{"compound": "w-boron nitride", "space_group": "P63mc", "system": "-3% biaxial strain parallel to (0001)", "method": "GGA-PBEsol", "atomic volume [Å³ per atom]": 6, "observed": "unstrained BN (F-43m): volume = 5.91 Å³/atom (diffraction)"}
{"compound": "La1 Ru2 Si2", "space_group": "I4/mmm", "method": "PET-OMat-S (machine-learned potential)", "atomic volume [Å³ per atom]": 18}
{"compound": "half-Heusler YPdBi", "space_group": "F-43m", "system": "+1% uniaxial strain along [110]", "method": "PET-MAD-S 1.6 (machine-learned potential)", "atomic volume [Å³ per atom]": 25}
{"compound": "zinc metasilicate", "space_group": "Cm", "method": "SevenNet-l3i5+D3(BJ) (machine-learned potential)", "atomic volume [Å³ per atom]": 10, "observed": "ZnSiO3 (C2/c): volume = 11.05 Å³/atom (diffraction)"}